1. Hf2ZrTaO8 [Amm2], neutral O vacancy (site 6 of 6), 24-atom cell, from the pure elements: DFT (PBEsol) E_form 4.8 eV
2. hexagonal PtPdSi [P-62m], (10-10) surface, 11.2 Å film: DFT (PBE) calculated band gap 0.0 eV
3. hexagonal Mg2PtSi [P63/mmc], (10-10) surface, 11.1 Å film: DFT-LDA workfunction 3.5 eV
4. monoclinic InGa4P3As2 [Cm]: DFT (PBEsol) (remark: without LO-TO splitting) maximum zone-center phonon frequency (no LO-TO splitting) 365 cm⁻¹
5. cubic YPtSb [F-43m], (110) surface, 9.2 Å film: DFT (PBEsol) E_surf 1.3 J/m²
6. ScAlGa6O12 [P1], neutral O vacancy (site 3 of 12), 40-atom cell, from the pure elements: SevenNet-l3i5 (machine-learned potential) E_form 4.1 eV
7. trigonal Ga3Al5P8 [P3m1], O on the P site (O_P) (next to 2 Al and 2 Ga), 1 in 16: PBE+D3 (remark: doubtful: it includes the strain energy of another functional's geometry) energy of substitution -1.4 eV
8. orthorhombic TaNb [Cmme], (010) surface, 4.7 Å film: DFT (PBE) workfunction 4.5 eV
9. CoAl3 [P4/mmm], (110) surface, 3.9 Å film: DFT (PBEsol) workfunction 4.4 eV
10. monoclinic PdNi3 [P21/m], (010) surface, 3.6 Å film: DFT (PBEsol) workfunction 5.1 eV
11. GeSi2N4 [P21/m], (010) surface, 5.9 Å film: DFT (PBEsol) electron affinity (EA) 4.6 eV
12. trigonal CdHgSTe [P3m1], (11-20) surface, 8.7 Å film: DFT-LDA electron affinity (EA) 4.6 eV
13. trigonal PtAsBr [P3m1]: DFT (PBE) (remark: doubtful) DOS near EF (about ±0.2 eV) 0.105 states/eV per atom
14. cubic Mo4GaS8 [F-43m]: vdW-DF maximum site-projected spin moment 0.183 μB
15. tetragonal Ge2SiC [P-4m2], P on the Ge site (P_Ge), 1 in 16: r2SCAN meta-GGA energy of substitution 0.2 eV
16. trigonal MgZn2S3 [P3m1], neutral vacancy on the S sublattice (V_S) (next to 4 Zn), 24-atom cell: PBE0 calculated maximum gap around the Fermi energy 3.052 eV, calculated HOMO-LUMO gap 3.052 eV
17. NbW2SnS8 [P-6m2], neutral S vacancy (site 1 of 4), 36-atom cell: LAK DOS near EF (about ±0.4 eV) 0.261 states/eV per atom
18. GeSiO4 [P-421m], (100) surface, 6.5 Å film: DFT (PBE) electron affinity (EA) 5.3 eV
19. monoclinic Bi2Sb2TeS5 [Cm]: PET-OMAD-S (machine-learned potential) (remark: doubtful: it includes the strain energy of another functional's geometry) formation energy referenced to the R3m phases of BiSbTe3 and BiSbS3 -7.363 meV/atom
20. tetragonal MnFeCo2 [P4mm], (110) surface, 5.1 Å film: SevenNet-0 (machine-learned potential) E_surf 2.0 J/m²
21. In3GaSe3S [Cm]: r2SCAN+D4 CBM effective mass 0.15 m0
22. triclinic TaNbRe2Si8 [P-1]: PET-OMAD-S (machine-learned potential) Voigt–Reuss–Hill shear modulus 142.9 GPa, modulus of elasticity (Hill average) 345.4 GPa, maximum zone-centre vibrational frequency of the computational cell 401.9 cm⁻¹, formation energy referenced to the C2/m phases of NbReSi4 and TaReSi4 0.227 meV/atom, ν_VRH 0.209, longitudinal acoustic velocity (polycrystalline average) 6.607 km/s
23. cubic Nb [Im-3m]: DFT (PBE) DOS near EF (about ±0.4 eV) 1.377 states/eV per atom, direction-averaged ωp 9.103 eV, ρ0λ averaged over transport directions 3.953 10⁻¹⁶ Ω m²; vs expt.: plasma energy = 7.21 eV (from infrared Drude fit, optical), product of resistivity and mean free path = 3.7 10⁻¹⁶ Ω m² (the empirical constant of Goodman and Kuhn)
24. trigonal AgBiAsI [P3m1], (11-20) surface, 4.3 Å film: DFT (PBE) E_surf 0.2 J/m²
25. Ti3Ta2NbC6 [C2/m], (100) surface, 14.0 Å film: PW91 (remark: doubtful: it includes the strain energy of another functional's geometry) E_surf 3.5 J/m²
26. zinc-blende AlP [F-43m], (110) surface, 3.9 Å film: DFT (PBEsol) calculated band gap 2.2 eV; vs expt.: bulk AlP (F-43m): band gap = 2.45 eV (300 K, indirect absorption edge)
27. rhombohedral PbSnS2 [R-3m], (10-10) surface, 8.3 Å film: PET-MAD-S 1.6 (machine-learned potential) E_surf 0.3 J/m²
28. rhombohedral B2NP [R3m], Ge on the B site (Ge_B) (next to 1 N), 1 in 14: DFT (PBEsol) a 2.935 Å, cell length c 14.72 Å, average distance from the dopant site to its nearest neighbor 1.875 Å, volumetric strain based on volume per atom 5.028 %
29. trigonal SiGe3O8 [P3m1]: rSCAN (remark: doubtful: it includes the strain energy of another functional's geometry) heat of formation -2.0 eV/atom
30. orthorhombic RuZnB4 [Pmm2], (110) surface, 7.3 Å film: DFT (PBE) workfunction 4.5 eV
31. chalcopyrite ZnSiP2, (110) surface, 17.2 Å film: HSE06@PBE ionization energy 6.0 eV
32. tetragonal Zr2HfGeO8 [I-4]: PET-OMAD-S (machine-learned potential) formation energy referenced to the I41/a phases of ZrGeO4 and ZrHfO4 -11.06 meV/atom